Formula & Space group & expt. & Method & Volume [Å³ per atom] \\
\hline
tetragonal CdIn$_2$GeSe$_4$ & I$\bar{4}$2m & - & GGA-PBEsol & 25.4 \\
tetragonal NiCuTi$_4$ & P4/mmm & - & GGA-PBEsol & 14.5 \\
α-calcium pentafluoroaluminate & - & volume = 13.09 Å³/atom (diffraction) & SevenNet-0+D3(BJ) (machine-learned potential) & 13.3 \\
B19 AuTi martensite & - & AuTi (Pm-3m): volume = 17.23 Å³/atom (diffraction) & r²SCAN & 16.9 \\
trigonal Bi$_2$ZrHf$_3$As$_2$ & P3m1 & - & r²SCAN & 22.6 \\
rhombohedral ZnHgCd$_3$S$_5$ & R3m & - & GGA-PBEsol & 23.7 \\
rhombohedral Sn$_6$Si$_3$Ge & R3m & - & r²SCAN & 29.0 \\
orthorhombic Ga$_3$InAs$_2$P$_2$ & Pmm2 & - & HSE & 22.9 \\
cubic tin dioxide (SnO$_2$) & Fd$\bar{3}$m & SnO2 (P42/mnm): volume = 11.91 Å³/atom (diffraction) & r²SCAN & 14.9 \\
tetragonal Co$_8$Ta & I4/mmm & - & r2SCAN+rVV10 & 11.3 \\
orthorhombic InZn$_2$AgSr & Imm2 & - & SevenNet-0 (machine-learned potential) & 23.6 \\
monoclinic Mg$_3$SeTe$_2$ & Cm & - & r²SCAN & 31.0 \\
monoclinic CuAuK$_4$As$_2$ & C2/m & - & r²SCAN & 28.4 \\
IrAl3 & P42/mnm & - & MACE-MPA-0 (machine-learned potential) & 17.5 \\
Sc2InGa2N5 & C2/m & - & r²SCAN & 11.0 \\
rhombohedral InAl$_3$Ge$_4$O$_{14}$ & R$\bar{3}$m & - & r²SCAN & 9.6 \\